Calculated properties

Within GFN1-xTB (tight binding), 3R graphite (carbon) (initial structure: C2/m) is found to have a volume per atom of 8.5 A^3/atom. When it is measured, the volume is 8.74 Å³/atom (diffraction).

Within PBEsol, Mo2Nb2W (C2/m) (+2.4% axial strain along [010] at fixed cross-section) is found to have an average nearest-neighbour interatomic distance of 2.718 Å, a shortest bond length from Mo to its first coordination sphere of 2.683 Å and a longest Mo bond length in the first coordination shell of 3.245 Å.